Computed values

1. Ba2CaTe3 in P-3m1: N12 elastic constant C13 23.39 GPa, elastic constant C33 50.70 GPa, elastic constant C44 24.54 GPa, Poisson's ratio (Hill average) 0.262, longitudinal speed of sound in a polycrystal 3.347 km/s, transverse speed of sound in a polycrystal 1.901 km/s
2. TaNbC in P31m: DFT-PBEsol volume 13.7 Å³ per atom
3. B20 RuGe, +0.5% [110] uniaxial strain: DFT-PBEsol lowest optical phonon at the zone centre (negative if imaginary) 117.1 cm⁻¹
4. Mn6ZnGaSn4 in P6/mmm: DFT-PBEsol transverse speed of sound in a polycrystal 2.724 km/s, elastic Debye temperature 347.8 K
5. tetragonal K2LiIrCl6 in I4/m, No. 87, at the lattice parameters of Rb2LiIrCl6: SG4 calculated smallest direct gap 1.505 eV
6. rhombohedral Mg4ZnSe5 in R3m, No. 160: BLYP formation energy -1.31 eV per atom
7. tetragonal GaAlPSb in P-4m2, No. 115, under 4.5 GPa: DFT-r2SCAN lattice constant a 4.025 Å, lattice constant c 11.42 Å, density 4.480 g/cm³, mean distance to the nearest neighbour 2.422 Å, shortest distance from Sb to its first shell of neighbours 2.556 Å, longest distance from Sb to its first shell of neighbours 2.572 Å
8. Zr4GaSiC2 in P-6m2: DFT-r2SCAN formation energy -0.87 eV per atom
9. tetragonal B3N2P in I-4m2, No. 119: DFT-HSE06 calculated smallest direct gap 2.688 eV
10. MgZrFe4 in F-43m: EAM (force field) bulk modulus 186 GPa
11. orthorhombic Ca2Rh2Zn in Immm, No. 71: DFT-HSE06 density of states within about 0.2 eV of the Fermi level 0.263 states/eV per atom
12. tetragonal La4Ag3Zn in P4/mmm, No. 123, under 8 GPa: DFT-r2SCAN lowest optical phonon at the zone centre (negative if imaginary) 43.82 cm⁻¹
13. trigonal Hf2N2S in P-3m1, No. 164, under 8 GPa: DFT-r2SCAN lattice constant a 3.528 Å, lattice constant c 6.292 Å, density 10.21 g/cm³, mean distance to the nearest neighbour 2.218 Å, shortest distance from S to its first shell of neighbours 2.752 Å, longest distance from S to its first shell of neighbours 3.068 Å
14. cubic TlZnF3 in Pm-3m, No. 221: DFT-PBEsol volume 13.9 Å³ per atom
15. rhombohedral Ba3SiS4O in R3m, No. 160: r2SCAN+D3(BJ)-ATM volume 27.7 Å³ per atom
16. Cd5ZnSTe5 in P3m1: PET-OMat-S (machine-learned potential) formation energy -0.47 eV per atom
17. trigonal RbMgSbCl6 in P312, No. 149: PET-OMat-S (machine-learned potential) shear modulus (Hill average) 5.89 GPa, Young's modulus (Hill average) 15.56 GPa, elastic constant C11 29.99 GPa, elastic constant C12 16.47 GPa, elastic constant C13 9.18 GPa, elastic constant C33 14.38 GPa
18. trigonal RbHgGaF6 in P312, No. 149: DFT-PBEsol electron effective mass 0.75 electron masses
19. SrCuGe in P63/mmc: DFT (LDA) volume 22.1 Å³ per atom
20. cubic In2AuAg in Fm-3m, No. 225, at the lattice parameters of Mg2AuAg: HSEsol calculated band gap 0.00 eV
21. cubic HfMnRuRh in F-43m, No. 216: DFT-HSE06 volume 15.6 Å³ per atom
22. monoclinic CoCu5 in P2/m, No. 10: DFT-HSE06 volume 12.1 Å³ per atom
23. rhombohedral ZnGaAsS in R3m, No. 160: PBEsol on HSE06 bands with spin–orbit coupling electron mobility at 300 K (mean over directions) 1125 cm²/(V s), electron mobility at 300 K (in the basal plane) 1109 cm²/(V s), electron mobility at 300 K (along c) 1157 cm²/(V s), electron mobility at 300 K (in the strained plane, on average) 1109 cm²/(V s), electron mobility at 300 K (normal to the strained plane) 1157 cm²/(V s), hole mobility at 300 K (mean over directions) 278.3 cm²/(V s)
24. RbKNaAs in F-43m: DFT (LDA) (remark: without LO-TO splitting) highest zone-center phonon 145 cm⁻¹
25. LaRuAsO in P4/nmm: PBEsol+U density of states within about 0.2 eV of the Fermi level 0.271 states/eV per atom
26. cubic FeNbF6 in Fm-3m, No. 225: PET-OMat-S (machine-learned potential) volume 17.1 Å³ per atom; vs measured: FeNbF6 (R-3): volume 14.92 Å³/atom (diffraction)
27. cubic CaRuPdIn in F-43m, No. 216: PET-OMat-S (machine-learned potential) shear modulus (Hill average) 41.82 GPa, Young's modulus (Hill average) 109.6 GPa, elastic constant C11 140.4 GPa, elastic constant C12 74.54 GPa, elastic constant C44 49.05 GPa, Poisson's ratio (Hill average) 0.311
28. tetragonal Zn2PdNi in P4/mmm, No. 123: PET-OMat-S (machine-learned potential) volume 13.3 Å³ per atom
29. MgCd4S5 in I-4m2: BEEF-vdW formation energy -0.86 eV per atom
30. tetragonal Mg2Pb2SeTe3 in P-4m2, No. 115: PET-OMat-S (machine-learned potential) (remark: without LO-TO splitting) highest zone-center phonon 253 cm⁻¹
31. tetragonal ZrAuGa2 in P4/mmm, No. 123: DFT-PBEsol phonon-limited resistivity at 300 K 17.5 μΩ cm
32. Cd3Nd in Fm-3m: DFT-HSE06 (remark: not the ground state) volume 25.4 Å³ per atom